1. monoclinic AsAu in No. 11: GGA-PBEsol density of states within about 0.2 eV of the Fermi level 0.430 states/eV per atom, mean Fermi velocity 10.07 10⁵ m/s, shear modulus (Hill average) 27.26 GPa, Young's modulus (Hill average) 76.09 GPa, Poisson's ratio (Hill average) 0.396, longitudinal speed of sound in a polycrystal 3.603 km/s
2. Ca2SnTe3 in Immm: PET-OMAD-S (machine-learned potential) lowest optical phonon at the zone centre (negative if imaginary) 45.87 cm⁻¹
3. tetragonal LaPd2Ti in No. 123, on the lattice of LaScPd2: GGA-PBEsol density of states within about 0.2 eV of the Fermi level 1.165 states/eV per atom, Drude plasma energy (mean over directions) 4.561 eV, Drude plasma energy (in the basal plane) 4.985 eV, Drude plasma energy (along c) 3.566 eV, resistivity times mean free path, ρλ (mean over directions) 9.720 10⁻¹⁶ Ω m², resistivity times mean free path, ρλ (in the basal plane) 8.554 10⁻¹⁶ Ω m²
4. trigonal BGaP2 in No. 156, +3% biaxial strain in the (0001) plane, other dimensions held: r²SCAN lowest optical phonon at the zone centre (negative if imaginary) 76.56 cm⁻¹
5. monoclinic N3TaW2 in No. 8: HSE calculated band gap 0.00 eV
6. tetragonal CaInLa2N in No. 123: PET-OMat-S (machine-learned potential) volume 26.3 Å³/atom
7. trigonal Al2LaPt2Sc in No. 164, at 12 GPa: GGA-PBEsol volume 17.7 Å³/atom
8. hexagonal FrS2Sc in No. 194, on the lattice of FrScSe2: r²SCAN lowest optical phonon at the zone centre (negative if imaginary) 28.04 cm⁻¹, mean electronic relative permittivity 5.222, long-wavelength refractive index (mean over directions) 2.285, birefringence (extraordinary less ordinary index) -0.178
9. tetragonal NaRbSe in No. 129: DFT-LDA mean electron mass 0.22 m_e
10. rhombohedral GaInN2 in No. 160: PBE0-1/3 calculated smallest direct gap 2.550 eV; vs measured: In0.5Ga0.5N (alloy, wurtzite, P63mc): band gap = 1.75 eV (film, 295 K, optical absorption)
11. Ti3MoCu2 in P-3m1: PET-OMat-S (machine-learned potential) elastic constant C44 29.95 GPa, Poisson's ratio (Hill average) 0.384, longitudinal speed of sound in a polycrystal 5.199 km/s, transverse speed of sound in a polycrystal 2.253 km/s, elastic Debye temperature 308.1 K
12. tetragonal In2Mg3Zn in No. 123: GGA-PBEsol lowest optical phonon at the zone centre (negative if imaginary) 39.05 cm⁻¹
13. tetragonal Mo5Sc in No. 123: vdW-DF-cx volume 16.1 Å³/atom
14. trigonal In3Pd2 in No. 164, -2.4% uniaxial strain along [0001]: r²SCAN density 9.322 g/cm³, mean distance to the nearest neighbour 2.716 Å, longest distance from In to its first shell of neighbours 3.280 Å, mean transverse strain 0.933 %
15. monoclinic Cu2GeO2 in No. 15: HISS calculated smallest direct gap 3.448 eV, hole mass (harmonic mean over directions) 1.027 m_e
16. orthorhombic AlGaS2 in No. 62: r²SCAN lowest optical phonon at the zone centre (negative if imaginary) 41.15 cm⁻¹, mean lattice thermal conductivity at 300 K 2.502 W/(m K), mean lattice thermal conductivity at 300 K with a single isotope of each element 2.517 W/(m K)
17. tetragonal B2Hf2W in No. 127: HISS+SOC calculated band gap 0.00 eV
18. tetragonal Al3NP2 in No. 119: GGA-PBEsol volume 16.4 Å³/atom
19. tetragonal CaCs2I4 in No. 139: HSE calculated band gap 4.78 eV
20. trigonal MoNNb in No. 157: MACE-MPA-0 (machine-learned potential) shear modulus (Hill average) 75.70 GPa, Young's modulus (Hill average) 206.8 GPa, elastic constant C11 385.4 GPa, elastic constant C12 204.2 GPa, elastic constant C13 208.9 GPa, elastic constant C33 311.4 GPa
21. orthorhombic CuLiPt2 in No. 47: MACE-MPA-0 (machine-learned potential) volume 13.7 Å³/atom
22. AuGa5 in P-62m: PET-OMat-S (machine-learned potential) (remark: without LO-TO splitting) top optical phonon 142 cm-1
23. monoclinic Hf2O6Zr in No. 8: r2SCAN+D3(BJ)-ATM (remark: doubtful) mean electron mass 2.36 m_e
24. c-N4Zr3, -1% biaxial strain in the (001) plane: GGA-PBEsol (remark: without LO-TO splitting) top optical phonon 662 cm-1
25. trigonal GaIn2Te3 in No. 164, +2% biaxial strain in the (0001) plane: r²SCAN (remark: doubtful) energy relative to the unstrained cell 4.147 meV/atom
26. trigonal Al8BaSc3 in No. 156: PET-OMat-S (machine-learned potential) bulk modulus 65 GPa
27. monoclinic BaH5La in No. 15: PET-MAD-S 1.6 (machine-learned potential) energy of formation -0.57 eV/atom
28. hexagonal Mo3Ru4V in No. 187: OFR2 volume 14.2 Å³/atom
29. cubic BaSr in No. 221: DFT-LDA volume 51.3 Å³/atom
30. rhombohedral AlGaIn2P4 in No. 160: r²SCAN energy of formation -0.47 eV/atom
31. In2AlGa3Sb6 in P1: MACE-MPA-0 (machine-learned potential) shear modulus (Hill average) 22.62 GPa, Young's modulus (Hill average) 58.40 GPa, Poisson's ratio (Hill average) 0.291, Vickers hardness (empirical estimate) 3.416 GPa, longitudinal speed of sound in a polycrystal 3.835 km/s, transverse speed of sound in a polycrystal 2.083 km/s
32. Zn2TiO4 in P-3m1: MACE-MPA-0 (machine-learned potential) energy of formation -2.10 eV/atom; vs measured: Zn2TiO4 (Fd-3m): formation enthalpy = -1650 kJ/mol (298 K)